Computed values

| Compound | Symmetry | Functional | Result | measured |
|---|---|---|---|---|
| GaZn4Au2 | C2/m, #12 | DFT-r2SCAN | Fermi-level DOS including spin-orbit effects 0.24 per eV per atom | - |
| pyrochlore In2Pt2O7 | - | DFT-r2SCAN | indium electric field gradient (V_zz) -9.13 ×10²¹ V/m²; EFG asymmetry parameter η at the In site 0.00; magnitude of the In quadrupole coupling constant 170 MHz; position of the highest-frequency peak in the indium NQR spectrum 28.4 MHz | - |
| dialuminum triselenide (Al2Se3) | I41md, #109 | r2SCAN+rVV10 | E_form -0.97 eV per atom | Al2Se3 (phase not stated): formation enthalpy -135 kcal/mol (298 K) |
| CoBa2F6 | I4/mmm, #139 | DFT-HSE06 | calculated E_gap 5.01 eV | - |
| CsAuTl | P21/c | DFT-r2SCAN | thallium 6p occupation number per atom 1.9; Tl 6p-band center vs. E_F (occupied states) -2.15 eV | - |
| CuSr3Sb2O9 | C2/m, #12 | DFT-r2SCAN | d ln M/d ln V -0.01; bulk modulus −V(∂P/∂V) 144 GPa | - |
| In6MgSr | P4/mmm, #123 | DFT-r2SCAN | interband ε_2 at 0.5 eV 70; interband ε_2 at 0.75 eV 55; interband ε_2 at 1 eV 42; interband ε_2 at 1.25 eV 41; interband ε_2 at 1.5 eV 37; interband ε_2 at 2 eV 23 | - |
| AlAuLa | Pnma, #62 | DFT-r2SCAN | nearest-neighbour bond length d(Au–Al) 2.70 Å; nearest-neighbour bond length d(La–Au) 3.14 Å | - |
| Sn2GaMg4 | P1, #1 | DFT-r2SCAN | worst-axis ρ_0λ 42.6 ×10⁻¹⁶ Ω m² | - |
| Fe5WSc2B2 | P4/mbm, #127 | DFT-r2SCAN | maximum sphere-projected spin moment 2.22 μ_B; energy difference E_non-AM − E_AM between the most stable non-altermagnetic and altermagnetic orders -6.7 meV per magnetic atom | - |
| Sn2In3Mg3 | Pmmm, #47 | DFT-r2SCAN | interband ε_2 at 0.5 eV 122; interband ε_2 at 0.75 eV 70; interband ε_2 at 1 eV 59; interband ε_2 at 1.25 eV 39; interband ε_2 at 1.5 eV 27; interband ε_2 at 2 eV 22 | - |
| bcc elemental antimony | - | r2SCAN+rVV10 | 5s-projected local density of states at the Fermi level per eV per antimony atom 0.041; 5p-projected local density of states at the Fermi level per eV per antimony atom 0.52 | - |
| Cu4Er3Si4 | Immm, #71 | DFT-r2SCAN | C44 81.0 GPa; C55 84.9 GPa; C66 105 GPa | - |
| SnCdAg2Se3S | Cm, #8 | r2SCAN+rVV10 | electron effective mass at 5° from the a axis 0.066 m0; electron m* (∥ b) 0.073 m0; electron effective mass at 5° from c* 0.099 m0 | - |
| CoAgSrF6 | P42nm, #102 | r2SCAN+U | conduction-band density-of-states effective mass 28 m0; conduction band effective density of states N_c at 300 K 3.7e+21 cm⁻³; E(next same-spin CB) − E(lowest CB) 0.00 eV; effective mass of holes 6.1 m0; hole density-of-states effective mass 12 m0; effective density of states at the valence band edge at 300 K 1e+21 cm⁻³ | - |
| K2NHS2O6 | C2/c | r2SCAN shifted to the HSE06 gap | direct absorption edge (α = 1 μm⁻¹) 8.46 eV; calculated offset of the absorption onset above the band gap 1.30 eV; direct absorption edge (α = 10 μm⁻¹) 8.95 eV; α_dir(589 nm) 0.00 per μm; limiting efficiency of a 0.5-micrometre-thick solar cell based on the direct absorption spectrum 0.0 % | - |
| CaMnP2O8 | P-3, #147 | DFT-HSE06 | calculated smallest valence-to-conduction band separation at the same k-point 3.35 eV | - |
| BiSnS2Cl | C2/m | r2SCAN+rVV10 | E(VB) − E(VB−1) 1.16 eV | - |
| Au2Rh2Y5 | Cmce, #64 | DFT-r2SCAN | Fermi-level DOS including spin-orbit effects 0.67 per eV per atom | - |
| Ti6NiN4 | Cmcm, #63 | DFT-r2SCAN | E_form -1.57 eV per atom | - |
| Sn3GaMg2 | P4/mmm, #123 | DFT-r2SCAN | ω_p 9.00 eV; Fermi-surface rms average of v_F 13.0 ×10⁵ m/s; ρ_0λ product 8.22 ×10⁻¹⁶ Ω m²; min. plasma freq. 8.86 eV; plasma frequency along the direction where it is highest 9.26 eV; resistivity scaling figure of merit ρλ for the best axis 8.11 ×10⁻¹⁶ Ω m² | - |
| Sr2Fe2F10·H2O | Cmce, #64 | r2SCAN+U | volume per atom 12.3 Å³/atom | volume 12.35 Å³/atom (diffraction) |
| Pt5GaSn | P4/mmm | DFT-r2SCAN | gallium electric field gradient (V_zz) -0.38 ×10²¹ V/m²; EFG asymmetry parameter η at the Ga site 0.00; magnitude of the Ga quadrupole coupling constant 1.58 MHz; position of the highest-frequency peak in the gallium NQR spectrum 0.789 MHz; tin electric field gradient (V_zz) -1.17 ×10²¹ V/m²; EFG asymmetry parameter η at the Sn site 0.00 | - |
| SnAlAu4Mg2 | R-3m, #166 | DFT-r2SCAN | average partial charge on magnesium by Bader partitioning 1.65 e; average partial charge on gold by Bader partitioning -1.35 e; average partial charge on aluminum by Bader partitioning 1.81 e; average partial charge on tin by Bader partitioning 0.31 e | - |